DFT results

orthorhombic yttrium chromium oxide (YCrO3) (Pnma), spins alternating (010) planes; PBE; magnetic moment 0.00 μ_B/atom
PbTi2ZrO6 (R32); SevenNet-0 (machine-learned potential); lowest q = 0 optical phonon frequency ν_opt (minus sign if imaginary) -205.4 cm⁻¹
cubic bismuth ruthenium aluminum oxide (Bi2RuAlO6) (Fm-3m), at 4 GPa; LDA (remark: doubtful); largest atomic spin magnetic moment 0.001 Bohr magnetons
ZrTe2, sheet; r²SCAN; density of states within about 0.2 eV of the Fermi energy 0.286 states/eV per atom
rhombohedral Al4C3 (R-3m), -1.5% biaxial strain in the (0001) plane; CHGNet 0.3.0 (machine-learned potential) (remark: without LO-TO splitting); top zone-centre optical mode 719 cm⁻¹; vs lab value: unstrained Al4C3 (R-3m): highest zone-centre phonon 864.4 cm⁻¹ (powder, Raman)
Ir2PtNiSi4 (Pm), -1.2% uniaxial strain along [100]; PBE; calculated VBM–CBM gap 0.00 eV
hexagonal niobium molybdenum nitride (Nb3MoN4) (P-6m2); RPBE; density of states within about 0.2 eV of the Fermi energy 0.276 states/eV per atom
tetragonal intermetallic WMo5 (P4/mmm), -2.4% uniaxial strain along [001]; PBEsol; volume per atom 15.2 Å3/atom
TiTaMoSi6 (P2); r²SCAN; ΔEf -0.47 eV per atom
ZnSiP2 (Pmn21); PBE; crystal density 3.304 g/cc; mean distance to the closest neighbouring atom 2.254 Å; vs lab value: ZnSiP2 (I-42d): density 3.35 g/cm³ (298 K, pycnometry)
α-quartz SiO2 (P3221); LDA; mean electronic dielectric constant ε∞ 2.497; vs lab value: electronic permittivity 2.4 (α-quartz)
rhombohedral Cr2CO (R-3m); LDA (remark: not the ground state); crystal density 6.488 g/cc; mean distance to the closest neighbouring atom 1.984 Å; lattice parameter along the a axis 2.894 Å; cell parameter along the c axis 13.97 Å; average Cr-site bond length (6 nearest neighbors) 2.044 Å
cubic intermetallic NiAgCuAl (F-43m); PBE; density of states within about 0.2 eV of the Fermi energy 0.417 states/eV per atom; mean carrier speed at the Fermi energy 8.259 10⁵ m/s
trigonal strontium aluminum silicide (SrAl2Si2) (P-3m1); vdW-DF-C09; density of states within about 0.2 eV of the Fermi energy 0.141 states/eV per atom
hexagonal Pd2Si, -3% biaxial strain in the (0001) plane; WC; volume per atom 13.9 Å3/atom; vs lab value: unstrained Pd2Si (P-62m): volume 13.94 Å³/atom (diffraction)
tetragonal barium iron tantalum oxide (Ba2FeTaO6) (P4/mmm), +4.5% shear strain between [001] and [110]; HSE06; magnetic moment 0.50 μ_B/atom